Simulation summary

MgAu8Ga2 in C2/m, (110) facet, 7.7 Å thick by optB88-vdW → electronic density of states near the Fermi level (within about 0.2 eV) 0.256 states/eV per atom
L21 TaCo2Al, Na_Ta defect, substituted fraction x = 1/8 by r2SCAN+rVV10 → electronic density of states near the Fermi level (within about 0.4 eV) 0.305 states/eV per atom, degree of spin polarisation around EF 78.87 %, net spin magnetization integrated over the cell 12 μ_B, highest spin moment of any atom 1.025 μ_B
CsHO in Pnma, Rb_Cs defect, substituted fraction x = 1/16 by PBEsol → calculated largest energy gap near the Fermi level 3.901 eV, calculated E_gap (HOMO-LUMO) 3.901 eV
tungstenite (tungsten disulfide) in P6_3/mmc, two-dimensional (2D) nanosheet, 2 monolayers by rev-vdW-DF2 → electron affinity χ 4.14 eV [measured: WS2 (R3m): electron affinity 3.62 eV (film, 1 layer, inverse photoemission with UPS)]